DFT results

compound, symmetry, functional, result, measured
pyrite-type OsS2, -, vdW-DF3-opt2, lattice constant a 5.647 Å, a = 5.619 Å (pyrite)
hcp Dy, -, DFT-PBE, isotropic shear modulus 25.4 GPa; isotropic Young's modulus 63.0 GPa; isotropic Poisson's ratio 0.239; elastic constant C11 70.7 GPa; elastic constant C12 20.1 GPa; elastic constant C13 24.9 GPa, "shear modulus = 25.4 GPa (hcp), Young's modulus = 63 GPa (293 K), Poisson's ratio = 0.243 (derived from other measured elastic data), C11 = 74 GPa (hexagonal, single crystal, 298 K), C12 = 26.16 GPa (hexagonal, single crystal, 298 K), C13 = 22.33 GPa (hexagonal, single crystal, 298 K)"
ceria (CeO2), -, revPBE+D3, volume 13 Å³/atom, "volume = 13.19 Å³/atom (295 K, diffraction)"
HgBaS2, #26, LAK, lattice constant a 4.292 Å; lattice constant b 14.753 Å; lattice constant c 7.504 Å, "a = 4.217, b = 14.409, c = 7.335 Å (296 K, diffraction, on the paper's own axes)"